Experiment gives GaN (hexagonal, P63mc) a band gap of 3.5 eV (0 K).
Q: What does r2SCAN+D4 give for hexagonal GaN in No. 194?
A: The computed smallest direct gap is 1.966 eV.

Q: What does GFN1-xTB (tight binding) give for tetragonal SnPbSi2Ge4 in No. 82 (ε_biax = +1% in the (001) plane)?
A: The strain energy E_s is 1.465 meV atom⁻¹ and the average in-plane stress (tensile positive) is 0.867 GPa.

Measurements on unstrained Li2WO4 (C2/c) find a volume of 10.36 Å³/atom (diffraction).
Q: What does GGA-PBEsol give for cubic Li2WO4 in No. 227 (ε_biax = -1.2% in the (001) plane)?
A: The average volume per atom is 10.6 A^3/atom.

Task: estimate the EAM (force field) result for trigonal Al2Cu in No. 164 (ε_biax = -1.2% in the (0001) plane).
Answer: strain energy E_s 3.573 meV atom⁻¹ and average in-plane stress (tensile positive) -3.604 GPa

Task: estimate the MEAM (force field) result for monoclinic MnFe7 in No. 10 (+3% (001) biaxial strain, out-of-plane dimension fixed).
Answer: strain energy E_s 24.07 meV atom⁻¹ and average in-plane stress (tensile positive) 10.09 GPa

Q: What does r2SCAN meta-GGA give for Ag2ZnSnS4 in I-42m?
A: The formation energy per atom is -0.50 eV atom⁻¹.

Task: estimate the GGA-PBE result for orthorhombic SmFe2S4 in No. 66.
Answer: formation energy per atom -1.20 eV atom⁻¹

In the lab, unstrained Bi2Te3 (R-3m) shows a volume of 33.87 Å³/atom (diffraction).
Task: estimate the PBE+D3(BJ) result for Bi2Te3 in R-3m (-0.75% biaxial strain in the (0001) plane).
Answer: average volume per atom 33.2 A^3/atom